Computed values

| Formula | Symmetry | Case | experiment | Method | Remark | Result |
|---|---|---|---|---|---|---|
| CS2 | Pnma | at 1 GPa | - | DD-RSH-CAM | - | calculated smallest direct gap 5.325 eV |
| Ca3SiO | Imma | -0.5% uniaxial strain along [010] | unstrained Ca3SiO (Pnma): volume 20.98 Å³/atom (diffraction) | DFT-HSE06 | - | volume 20.8 Å³ per atom |
| ordered Ta0.375Nb0.625 | R32 | - | - | MACE-MPA-0 (machine-learned potential) | - | elastic constant C44 47.32 GPa; Poisson's ratio (Hill average) 0.392; longitudinal speed of sound in a polycrystal 4.641 km/s; transverse speed of sound in a polycrystal 1.955 km/s; elastic Debye temperature 247.9 K |
| Cd2PbS3 | I4/mmm | - | - | SevenNet-l3i5 (machine-learned potential) | - | formation energy -0.49 eV per atom |
| Sc3Al | P4/mmm | on the lattice of Pu3Al | - | DFT-PBEsol | - | mean distance to the nearest neighbour 2.955 Å; mean distance from the Sc site to its first shell of neighbours 2.955 Å |
| ZnTaNi2 | P4/mmm | - | - | DFT-r2SCAN | - | formation energy -0.22 eV per atom |
| Cd2Hg2SSe3 | P3m1 | - | - | DFT-r2SCAN | - | bulk modulus 52 GPa |
| LiScO2 | R-3m | - | - | RPA@r²SCAN | - | formation energy -3.10 eV per atom |
| Ti2Mo2CN | Imm2 | -4.5% biaxial strain in the (100) plane | - | DFT-r2SCAN | - | longest distance from Ti to its first shell of neighbours 2.175 Å; strain normal to the (100) plane 4.054 % |
| C6H20Cl2N2O10 | C2/c | at 6 GPa | C6H20Cl2N2O10 (C2/c) at ambient pressure: volume 8.63 Å³/atom (150 K, diffraction) | rVV10 | - | volume 7.1 Å³ per atom |
| AuNiF6 | R-3 | - | - | DFT-HSE06 | - | largest spin moment on one atom 1.708 μB |
| Hf2VTe6 | C2/m | - | - | HSE06+D3(BJ) | - | largest spin moment on one atom 1.895 μB |
| HfPd2In | P4/mmm | - | HfPd2In (Heusler, Fm-3m): Debye temperature 243 K (ceramic, calorimetric, specific heat) | DFT-HSE06 | - | elastic Debye temperature 238.4 K |
| sodium manganese dioxide | P2/c | -1.5% uniaxial strain along [001] | - | DFT-HSE06 | - | calculated band gap 3.38 eV |
| BaMn2Ge2 | I4/mmm | spins ferromagnetic | - | vdW-DF2 | - | volume 23.3 Å³ per atom |
| Ni2Fe2Co2Pd | Cm | R3m order with 0% unlike pairs | - | DFT-r2SCAN | - | magnetic moment 1.58 μB per atom |
| oxammite (C2H10N2O5) | - | +2.4% biaxial strain in the (100) plane | - | HSE06+D3 | - | calculated band gap 5.15 eV |
| Sr2CdPBi | P2_1/m | - | - | DFT-r2SCAN | - | hole mass (harmonic mean over directions) 0.097 m_e |
| chalcopyrite MgSnSb2 | - | - | - | DFT-PBEsol | - | electron effective mass 0.04 electron masses |
| IrNiCuAl | P4mm | - | - | rev-vdW-DF2 | - | density of states within about 0.2 eV of the Fermi level 0.677 states/eV per atom; mean Fermi velocity 3.168 10⁵ m/s |
| Hg4Zn3Te7 | R3m | R3m order with 43% unlike pairs | - | PET-OMAD-S (machine-learned potential) | - | volume 31.7 Å³ per atom |
| He | Fm-3m | - | - | HISS | - | calculated smallest direct gap 22.21 eV |
| C2H4S2 | Pna21 | +2.25% shear strain between [010] and [100] | - | B3LYP | doubtful: the cell may not be fully relaxed | calculated band gap 3.54 eV |
| CrW3C2N2 | P-6m2 | - | - | DFT-r2SCAN | - | formation energy -0.19 eV per atom |